First-principles data

crystal; symmetry; case; expt.; theory; result
RbFeO2; Pbca; -; ordered moment 3.925 μB (for Fe, neutron powder diffraction); r²SCAN+U; "highest magnetic moment on any atom 3.67 μB; saturation magnetic polarisation Js 0.00 T; energy by which FM order is favored over the best competing order -327 meV per magnetic atom"
NaAl(CO3)2; R-3; -; -; r2SCAN meta-GGA; enthalpy of formation -2.09 eV/atom
PdPtZn2; P4/mmm; -; -; the RPA on a reaction (on r²SCAN's orbitals); energy required to release solid zinc in the random-phase approximation 1.11 eV per Zn atom
NaLiLu2(NO3)8; P1; (001) surface plane; -; r2SCAN meta-GGA; E_surf 0.14 J m-2